Computed values

We ran PBE+D3(BJ) on zirconium(IV) sulfide (P-3m1) and found that its Hill shear modulus is 27.73 GPa, its polycrystalline Young's modulus (Hill) is 67.35 GPa, its elastic modulus C11 is 136.9 GPa, its elastic modulus C12 is 26.47 GPa and its elastic modulus C13 is 8.82 GPa.

When the barium calcium hafnium oxide BaCaHf2O6 (P4mm) (67% unlike-species pairs, P4mm ordering) is calculated with MACE-MPA-0 (machine-learned potential), the mean atomic volume is 15 Å^3/atom.

We ran DFT (PBE) on h-ScN (P63/mmc) (remark: doubtful) and found that its direction-averaged optical dielectric constant is 8.057 and its long-wavelength index of refraction (isotropic average) is 2.838. When ScN (Fm-3m) is measured, the electronic permittivity is 8.3 (film, spectroscopic ellipsometry) and the refractive index is 2.46.

We ran optB86b-vdW on half-Heusler MgCuBi and found that its enthalpy of formation is -0.1 eV per atom.